Computed values

According to HSE06, Cs$_{3}$RbAs$_{4}$H$_{4}$ (P1, no. 1) (at p = 1 GPa) has a calculated smallest direct gap of 1.360 eV. According to PBEsol+D3(BJ), HgTe (P4$_{2}$/mnm, no. 136) (remark: without LO-TO splitting) has a top optical phonon of 152 cm⁻¹. In experiments on HgTe (zinc blende, F-43m), the highest zone-centre phonon is 116 cm⁻¹ (film, 1.5 K, resonant Raman scattering). At the optB88-vdW level, Nb$_{7}$Au (P4/mmm, no. 123) shows a volume of 18.2 Å³ per atom. According to LDA, NaAgF$_{6}$ (R$\bar{3}$, no. 148) has a mean electronic relative permittivity of 3.027, a long-wavelength refractive index (mean over directions) of 1.740, a birefringence (extraordinary less ordinary index) of -0.011 and a lowest optical phonon at the zone centre (negative if imaginary) of 99.12 cm⁻¹. According to r²SCAN+D3(BJ), AgGaSSe (R3m) has an energy of formation of -0.07 eV per atom. At the r²SCAN level, Mg$_{2}$SnGeO$_{6}$ (C2/m, no. 12) shows a lowest optical phonon at the zone centre (negative if imaginary) of 80.21 cm⁻¹, a mean electronic relative permittivity of 3.734 and a long-wavelength refractive index (mean over directions) of 1.932. At the r²SCAN+D3(BJ)-ATM level, HfZrZnIn (I4/mmm) shows a volume of 19.6 Å³ per atom. At the optB88-vdW level, PtCd (P4/nmm) shows a density of states within about 0.2 eV of the Fermi level of 0.489 states/eV per atom.